crystal  symmetry  system  experiment  functional  result
SnZrSe2Te2  No. 164  +3% biaxial strain in the (0001) plane, other dimensions held  -  r2SCAN+D3(BJ)  average nearest-neighbor distance 2.843 Å; minimum first-shell coordination distance d_min of Sn 2.934 Å; first-shell Sn bond distance (max.) 2.934 Å
NbZrGe  No. 129  -  -  MACE-MPA-0 (machine-learned potential)  lowest zone-center optical phonon frequency (negative if imaginary) 99.83 cm^-1
Ag3Pt4Cu  No. 156  -  -  MACE-MPA-0 (machine-learned potential)  lowest zone-center optical phonon frequency (negative if imaginary) 20.30 cm^-1
CrMo6V  No. 65  -  -  r²SCAN  average volume per atom 15 A^3/atom
C4H4GaI3N2  No. 2  +1.6% biaxial strain in the (001) plane  unstrained C4H4GaI3N2 (P-1): volume = 19.56 Å³/atom (123 K, diffraction)  rVV10  average volume per atom 19 A^3/atom
Ni3PtZr2Si4  No. 115  -  -  r²SCAN  average volume per atom 14 A^3/atom
AuAgRb2Cs2P2  No. 5  -  -  DD-PBE0  calculated minimum direct band gap 1.780 eV
Pt3RuNi4  Pmm2  -  -  PBEsol  isotropic aggregate VP 5.095 km s⁻¹; vt (polycrystal) 2.560 km s⁻¹; ΘD (elastic) 366.7 K
CrTlF6  No. 148  -  -  PBEsol+DMFT  calculated energy band gap 2.8 eV
PtLaIn2  No. 63  on the lattice of Mg2LaPt  -  HSE06  average DOS within approximately ±0.2 eV of the Fermi level 0.530 states/eV per atom
H2TaNbO6  No. 146  -  -  evGW@r2SCAN  calculated energy band gap 4.0 eV
rhombohedral bismuth iron oxide  No. 161  +1.8% shear strain between [1-100] and [11-20]  unstrained BiFeO3 (rhombohedrally distorted perovskite, R3c): ordered moment = 4.11 μB (single crystal, for Fe)  r2SCAN0  calculated minimum direct band gap 4.783 eV; maximum local spin moment 4.154 Bohr magnetons
Fe3Ni  P2/m  -  -  PBEsol  minimum first-shell coordination distance d_min of Ni 2.423 Å; first-shell Ni bond distance (max.) 2.443 Å
Hf4ZrS8Te2  P3m1  -  -  PBEsol  average DOS within approximately ±0.4 eV of the Fermi level 0.246 states/eV per atom
Ga4ZnPd3Sr2  No. 115  on the lattice of Sr2Au3ZnGa4  -  PET-OMat-S (machine-learned potential)  bulk modulus B 51 GPa
ordered Zr0.5Ti0.5N  No. 5  -  -  LDA  average DOS within approximately ±0.4 eV of the Fermi level 0.408 states/eV per atom